Computed values

| Formula | Symmetry | Case | Functional | Result | measured |
|---|---|---|---|---|---|
| orthorhombic GeS | #62 | 2D form, 4-layer | rSCAN | ionisation energy 5.15 eV | GeS (orthorhombic layered, Pnma): ionisation energy = 5.74 eV (XPS) |
| Ge3Br2I4 | #164 | neutral I-site vacancy (V_I) (site 1 of 2), supercell size: 36 atoms | rev-vdW-DF2 | net spin magnetisation per cell 0.997 μ_B; largest single-site spin moment (m_max) 0.132 μ_B | - |
| ordered Zr0.5Ti0.5Br1.5Cl1.5 | #157 | neutral Br-site vacancy (V_Br), 24-atom supercell, referenced to the pure elements | PBE+D3(BJ) | formation energy E_f 3.53 eV | - |
| WTeS | #12 | 2D form, 1L nanosheet | vdW-DF2 | cleavage energy 0.31 J/m2 | - |